r²SCAN run on LuSbZr (I4/mmm) finished: volume = 24.4 Å3/atom
r²SCAN run on BaHf2O6Sr (I-42m) finished: volume = 14.1 Å3/atom
r²SCAN run on Gd2Se4Sr (Fd-3m) finished: volume = 33.0 Å3/atom
r²SCAN+rVV10 run on TaTe2Br6 (P-1) finished: volume = 35.2 Å3/atom [experimental value: volume 32.77 Å³/atom (diffraction)]
r²SCAN run on CaFeN (P42/mmc) finished: volume = 15.6 Å3/atom
GGA-PBE run on KPdF3 (Pnma) finished: volume = 15.9 Å3/atom
r²SCAN run on Co2Hf3RuSn3 (P-62m) finished: volume = 17.8 Å3/atom
r²SCAN run on OZr2 (Pnnm) finished: volume = 15.9 Å3/atom